First-principles data

Compound & Symmetry & Case & Method & Remark & Result & experimental value \\
\hline
Ruddlesden–Popper Ca$_{3}$Mn$_{2}$O$_{7}$ & Cmc2$_{1}$, No. 36 & - & TASK & not the ground state & calculated widest gap near the Fermi level 0.459 eV; calculated gap between filled and empty levels 0.459 eV & band gap = 1.29 eV (polycrystal, 295 K, diffuse reflectance) \\
Cd5Zn2Se7 & Cm & P substituting for Se (site 1 of 7), 1 in 21 & N12 & - & calculated widest gap near the Fermi level 0.483 eV; calculated gap between filled and empty levels 0.000 eV & - \\
monoclinic Ba$_{2}$LaCu$_{5}$S$_{6}$ & C2/m, No. 12 & Vac$_{S}$ (q = 0) (3-fold site), 42-atom cell & DFT-PBEsol & - & calculated widest gap near the Fermi level 0.872 eV; calculated gap between filled and empty levels 0.872 eV & - \\
tetragonal Ga$_{3}$BP$_{4}$ & P$\bar{4}$m2, No. 115 & Cd$_{Ga}$ (site 2 of 2), 1 in 12 & RS-DDH & - & calculated widest gap near the Fermi level 0.648 eV; calculated gap between filled and empty levels 0.000 eV & - \\
orthorhombic K$_{2}$MnSe$_{2}$ & Ibam, No. 72 & Zn$_{Mn}$, 1 in 6 & HISS & not the ground state & calculated widest gap near the Fermi level 3.092 eV; calculated gap between filled and empty levels 3.092 eV; net spin moment of the cell 25 μB; largest spin moment on one atom 4.562 μB & - \\
CdHg2S3 & C2 & neutral Cu interstitial, 24-atom cell & OFR2 & - & calculated widest gap near the Fermi level 0.587 eV; calculated gap between filled and empty levels 0.000 eV & - \\
beta-GaTe & - & - & r2SCAN+D3(BJ) & - & calculated widest gap near the Fermi level 0.555 eV; calculated gap between filled and empty levels 0.555 eV & GaTe (P63/mmc): smallest direct gap = 1.45 eV (film, optical transmission) \\
Sn$_{3}$GeS$_{4}$Se$_{4}$ & - & As$_{S}$ (site 3 of 4) in a sheet, 1 in 12 & DFT-HSE06 & - & calculated widest gap near the Fermi level 1.036 eV; calculated gap between filled and empty levels 0.000 eV & - \\
orthorhombic Cs$_{4}$H$_{3}$Br & Pmmm, No. 47 & - & DFT-PBEsol & - & calculated widest gap near the Fermi level 2.400 eV; calculated gap between filled and empty levels 2.400 eV & - \\
Pb4SnSe4Te & Cm & Al substituting for Pb (site 2 of 4), 1 in 12 & DFT-HSE06 & - & calculated widest gap near the Fermi level 0.747 eV; calculated gap between filled and empty levels 0.000 eV & undoped Pb4SnSe4Te (alloy, Fm-3m): band gap = 0.14 eV (300 K, handbook value) \\
In2GaP3 & R3 & - & HISS & - & calculated widest gap near the Fermi level 1.875 eV; calculated gap between filled and empty levels 1.875 eV & - \\
rhombohedral ThCdNAs & R$\bar{3}$m, No. 166 & Vac$_{As}$ (q = 0), 32-atom cell & DFT-HSE06 & doubtful & calculated widest gap near the Fermi level 0.477 eV; net spin moment of the cell 0.500 μB; largest spin moment on one atom 0.045 μB & - \\
wolframite-type InVO$_{4}$ & - & Al$_{V}$, 1 in 4 & DFT-HSE06 & doubtful & calculated widest gap near the Fermi level 1.739 eV & - \\
orthorhombic Mg$_{2}$BiAsO$_{6}$ & Cmcm, No. 63 & - & DFT-HSE06 & - & calculated widest gap near the Fermi level 4.868 eV; calculated gap between filled and empty levels 4.868 eV & - \\
tetragonal MgSeO$_{4}$ & I$\bar{4}$, No. 82 & S$_{Se}$, 1 in 8 & GW (G0W0 from r2SCAN) & - & calculated widest gap near the Fermi level 8.220 eV; calculated gap between filled and empty levels 8.220 eV & - \\
monoclinic Cs$_{2}$TeO$_{2}$F$_{4}$ & C2/m, No. 12 & Vac$_{F}$ (q = 0), 36-atom cell & DFT-HSE06 & - & calculated widest gap near the Fermi level 2.465 eV; calculated gap between filled and empty levels 2.465 eV; net spin moment of the cell 1 μB; largest spin moment on one atom 0.310 μB & - \\
tetragonal Ag$_{2}$HgGeTe$_{4}$ & I$\bar{4}$, No. 82 & Vac$_{Hg}$ (q = 0), 32-atom cell & DFT-r2SCAN & - & calculated widest gap near the Fermi level 0.267 eV; calculated gap between filled and empty levels 0.000 eV & - \\
hexagonal Ba$_{3}$Ca$_{3}$As$_{2}$P$_{4}$ & P$\bar{6}$2m, No. 189 & Ga$_{As}$, 1 in 6 & DFT-HSE06 & - & calculated widest gap near the Fermi level 0.821 eV; calculated gap between filled and empty levels 0.821 eV; net spin moment of the cell 2 μB; largest spin moment on one atom 0.393 μB & - \\
tetragonal AgGaTe$_{2}$ & I$\bar{4}$2d, No. 122 & - & HSE03 & - & calculated widest gap near the Fermi level 1.031 eV; calculated gap between filled and empty levels 1.031 eV & band gap = 1.32 eV (chalcopyrite, 300 K) \\
corundum-type In2O3 & R-3c & Au substituting for In, 1 in 12 & DFT-r2SCAN & doubtful & calculated widest gap near the Fermi level 0.798 eV & undoped In2O3 (corundum (α), R-3c): optical gap = 3.7 eV \\
monoclinic ScIn$_{2}$Ga$_{2}$N$_{5}$ & Cm, No. 8 & Si$_{In}$ (site 2 of 2), 1 in 6 & TASK & - & calculated widest gap near the Fermi level 2.253 eV; calculated gap between filled and empty levels 0.000 eV & - \\
orthorhombic Al$_{3}$NP$_{2}$ & Imm2, No. 44 & - & DFT-HSE06 & - & calculated widest gap near the Fermi level 1.074 eV; calculated gap between filled and empty levels 1.074 eV & - \\
monoclinic InAl$_{5}$P$_{2}$As$_{4}$ & Pm, No. 6 & Pb$_{In}$, 1 in 4 & AK13 & - & calculated widest gap near the Fermi level 1.146 eV; calculated gap between filled and empty levels 0.000 eV & - \\
Pb4CdSTe4 & C2/m & neutral Te vacancy (next to 3 Cd and 3 Pb), 30-atom cell & TASK & - & calculated widest gap near the Fermi level 0.515 eV; calculated gap between filled and empty levels 0.333 eV & - \\
rock-salt ScN & Fm-3m & Na substituting for Sc, 1 in 16 & DFT-HSE06 & - & calculated widest gap near the Fermi level 1.175 eV; calculated gap between filled and empty levels 0.000 eV & undoped ScN (Fm-3m): band gap = 0.9 eV \\
Pb6SSe4Te & P1 & - & DFT-r2SCAN & - & calculated widest gap near the Fermi level 0.737 eV; calculated gap between filled and empty levels 0.737 eV & - \\
M-GdTaO$_{4}$ & - & Nb$_{Ta}$, 1 in 4 & CAM-B3LYP & - & calculated widest gap near the Fermi level 8.649 eV; calculated gap between filled and empty levels 8.649 eV; net spin moment of the cell 28 μB; largest spin moment on one atom 6.937 μB & - \\
rhombohedral InAl$_{2}$BP$_{4}$ & R3m, No. 160 & - & r2SCAN+D3(BJ)-ATM & - & calculated widest gap near the Fermi level 0.364 eV; calculated gap between filled and empty levels 0.364 eV & - \\
trigonal BaSr$_{2}$Ti$_{3}$O$_{9}$ & P$\bar{3}$m1, No. 164 & - & DFT-PBEsol & - & calculated widest gap near the Fermi level 1.797 eV; calculated gap between filled and empty levels 1.797 eV & - \\
delafossite CuAlO2 & R-3m & P substituting for Cu, 1 in 13 & r2SCAN+D3(BJ) & - & calculated widest gap near the Fermi level 1.293 eV; calculated gap between filled and empty levels 0.419 eV & - \\
cubic Ca$_{2}$Nb$_{2}$O$_{7}$ & Fd$\bar{3}$m, No. 227 & Cr$_{Nb}$, 1 in 8 & PBE0 & doubtful: the run may have ended in a false, metastable or unconverged electronic or spin state & calculated widest gap near the Fermi level 1.460 eV; calculated gap between filled and empty levels 0.000 eV; largest spin moment on one atom 1.785 μB & undoped Ca2Nb2O7 (phase not stated): band gap = 4.3 eV (powder) \\
tetragonal SnGeSe$_{4}$ & P$\bar{4}$2c, No. 112 & Vac$_{Ge}$ (q = 0), 24-atom cell & DFT-HSE06 & - & calculated widest gap near the Fermi level 1.755 eV; calculated gap between filled and empty levels 1.755 eV & - \\